First-principles data

compound & symmetry & case & theory & result & observed \\
\hline
tetragonal Ag2 Mg1 Se4 Si1 & I-42m, tetragonal & -3% uniaxial deformation along [001] & DFT-HSE06 & calculated minimum direct band gap 1.826 eV; E_strain 2.326 meV/atom; σ_uniaxial (tensile > 0) -0.946 GPa & - \\
monoclinic Ga1 In3 P2 Sb2 & C2, monoclinic & - & GW (G0W0@r2SCAN) & calculated minimum direct band gap 0.828 eV & - \\
PbCdS2 & Pmn21 & at 1 GPa & MS0 & calculated minimum direct band gap 1.079 eV & - \\
rhombohedral F1 Lu1 Te1 & R-3m, rhombohedral & - & DFT-HSE06 & calculated minimum direct band gap 1.695 eV & - \\
Rb2PdH6 & Fm-3m & -1.6% uniaxial strain along [110] & DFT-HSE06 & calculated minimum direct band gap 4.460 eV & - \\
RbAg2RhF6 & R-3 & +1.6% biaxial strain in the (11-20) plane & rVV10 & calculated minimum direct band gap 1.432 eV & - \\
rhombohedral lithium hexachlorohafnate (Li2HfCl6) & R-3, rhombohedral & -3% strain along [11-20], no Poisson relaxation & optB88-vdW & calculated minimum direct band gap 4.167 eV & - \\
monoclinic magnesium metastannate (MgSnO3) & C2/m, monoclinic & - & evGW0@r2SCAN & calculated minimum direct band gap 4.758 eV & - \\
MgSc2SiO6 & R3 & - & MGGAC & calculated minimum direct band gap 5.544 eV & - \\
rhombohedral Hg1 Mg1 O2 & R-3m, rhombohedral & +2.4% strain along [0001], no Poisson relaxation & mBJ & calculated minimum direct band gap 3.254 eV & - \\
triclinic Ca1 Ga4 O10 Pb3 & P1, triclinic & - & DFT-HSE06 & calculated minimum direct band gap 2.682 eV & - \\
CsKO & R3m & - & HSEsol & calculated minimum direct band gap 2.289 eV & - \\
tetragonal Ba4 C2 Cu1 Li1 O10 & I-42m, tetragonal & - & r2SCAN0 & calculated minimum direct band gap 4.433 eV & - \\
MgGeN2 & P3m1 & - & DFT (LDA) & calculated minimum direct band gap 0.257 eV & MgGeN2 (Pna21): band gap = 4.28 eV (film, optical transmittance) \\
monoclinic Nb1 O7 Sr2 Ta1 & Cm, monoclinic & - & DFT-r2SCAN & calculated minimum direct band gap 4.892 eV & - \\
monoclinic Cu2 Mg1 S2 Se2 Sn1 & C2, monoclinic & - & DFT-HSE06 & calculated minimum direct band gap 1.306 eV; directionally averaged hole effective mass (harmonic mean) 0.411 m₀ & - \\
trigonal Cd1 I6 Sr2 & P-31m, trigonal & pressure: 4.5 GPa & B1WC & calculated minimum direct band gap 2.963 eV & - \\
baddeleyite-type NbNO & P21/c & +1% biaxial strain in the (010) plane & DFT-HSE06 & calculated minimum direct band gap 3.086 eV; E_strain 3.169 meV/atom; mean in-plane normal stress in the tension-positive convention 4.748 GPa & NbNO (P21/c): band gap = 2.1 eV (film) \\
MgV2O6 & C2/m & -2.4% biaxial strain in the (010) plane & r2SCANh & calculated minimum direct band gap 4.017 eV & - \\
orthorhombic Ag2 Cd1 Se2 Te2 Ti1 & Fmm2, orthorhombic & - & DFT-HSE06 & calculated minimum direct band gap 1.362 eV; directionally averaged hole effective mass (harmonic mean) 0.609 m₀ & - \\
orthorhombic Ga6 N1 P5 & Pmm2, orthorhombic & - & B3PW91 & calculated minimum direct band gap 1.466 eV & - \\
monoclinic barium yttrium tantalate (Ba2YTaO6) & C2/m, monoclinic & - & DD-RSH-CAM & calculated minimum direct band gap 6.321 eV & Ba2YTaO6 (Fm-3m): band gap = 4.6 eV (powder, diffuse reflectance) \\
tetragonal Ga4 In1 N5 & I-4m2, tetragonal & - & DFT-HSE06 & calculated minimum direct band gap 2.171 eV; directionally averaged hole effective mass (harmonic mean) 0.400 m₀ & Ga4 In1 N5 (alloy, P63mc): band gap = 2.66 eV (film, 45 nm, band-edge photoluminescence peak) \\
rhombohedral Ca3 S4 Sb2 Te2 & R-3m, rhombohedral & +1.5% (0001) biaxial strain, out-of-plane dimension fixed & HSE06+D3(BJ) & calculated minimum direct band gap 1.331 eV; E_strain 4.556 meV/atom; mean in-plane normal stress in the tension-positive convention 1.900 GPa & - \\